DFT results

* WSSe (space group R3m), sheet, 3 layers: PBE theoretical Eg (direct) 0.686 eV [experiment: WSSe (alloy, P63/mmc): optical gap = 1.77 eV (1 layer, micro-photoluminescence peak)]
* ZrGeTe4 (space group Cmc2_1), (110) slab, 7.7 Å thin film: HSE06@PBE theoretical Eg (direct) 1.226 eV
* ordered Zr0.5Ti0.5O2 (space group P2_1), (001) slab, 15.4 Å thin film: PBE theoretical Eg (direct) 2.641 eV [experiment: bulk Zr0.5Ti0.5O2 (alloy, Pbcn): band gap = 3.65 eV (diffuse reflectance at room temperature)]
* ordered InP0.8As0.2 (space group Imm2): PBE0@PBE theoretical Eg (direct) 1.402 eV
* ordered Mg0.4Cd0.2Hg0.4S0.4Te0.6 (space group Cm), (010) slab, 6.5 Å thin film: LDA theoretical Eg (direct) 1.606 eV
* rock-salt calcium oxide (space group Fm-3m): PBE+D4 theoretical Eg (direct) 3.973 eV [experiment: smallest direct gap = 6.88 eV (NaCl type, single crystal, 2 K, direct gap at X point)]
* TeSe (space group C2): PBE theoretical Eg (direct) 0.523 eV [experiment: Se0.5Te0.5 (alloy, P3121): optical gap = 0.75 eV (approximate, nominal composition, optical absorption)]
* Si2CN4 (space group Aea2): HSE06@PBE theoretical Eg (direct) 5.791 eV
* rhombohedral tungsten disulfide: PBE+rVV10L theoretical Eg (direct) 1.859 eV [experiment: smallest direct gap = 2.06 eV (3R, 77 K, A exciton transition energy, exciton binding not added)]
* disilicon dinitride oxide, (110) film, ~9 Å thick, outermost N replaced by P: HSE06@PBE theoretical Eg (direct) 2.947 eV
* ordered Ge0.5Si0.5O2 (space group Cmmm): r²SCAN theoretical Eg (direct) 4.061 eV
* zinc-blende aluminum nitride, (110) slab, 9.3 Å thin film: LDA theoretical Eg (direct) 2.841 eV [experiment: AlN (F-43m): smallest direct gap = 5.93 eV (film, spectroscopic ellipsometry)]
* lead bromide (space group Cmce): HSE06@PBE theoretical Eg (direct) 3.340 eV [experiment: PbBr2 (Pnma): band gap = 4.23 eV (from exciton spectrum)]
* ordered W0.5Mo0.5Se2 (space group Pmma), sheet, 1-layer slab: HSE06@PBE theoretical Eg (direct) 1.956 eV [experiment: bulk W0.5Mo0.5Se2 (alloy, P63/mmc): smallest direct gap = 1.56 eV (optical absorption at room temperature)]
* ZrSn2S6 (space group C2/m), sheet, 1 layer: HSE06@PBE theoretical Eg (direct) 2.427 eV
* HfPtSSe3 (space group Pm): HSE06 theoretical Eg (direct) 1.154 eV
* Y4CdAs4S (space group R3m), (11-20) surface, 9.0 Å film: PBE theoretical Eg (direct) 1.174 eV
* GaAlTe2 (space group P3m1), sheet, 1 layer: MS2 theoretical Eg (direct) 2.593 eV
* SnPtS4 (space group P2/m), sheet, 1-layer slab: HSE06@PBE theoretical Eg (direct) 2.572 eV
* Zn2SSe (space group R3m), (11-20) surface, 5.8 Å film: HSE06@PBE theoretical Eg (direct) 3.249 eV
* ordered CdS0.5Se0.5 (space group Pmn2_1), (100) slab, 8.4 Å thin film: HSE06@PBE theoretical Eg (direct) 2.317 eV
* BN (space group P-6m2): HSE06@PBE theoretical Eg (direct) 5.804 eV [experiment: BN (hexagonal (h-BN), P63/mmc): smallest direct gap = 6.45 eV (film, doped, 300 K, photocurrent excitation spectroscopy)]
* tetragonal hafnium oxide, (100) slab, 8.8 Å thin film: HSE06@PBE theoretical Eg (direct) 4.961 eV [experiment: bulk HfO2 (monoclinic, P21/c): smallest direct gap = 5.61 eV (powder, 300 K, diffuse reflectance)]
* Ba2PtH6 (space group Cmce), (110) slab, 8.2 Å thin film: AM05 theoretical Eg (direct) 2.247 eV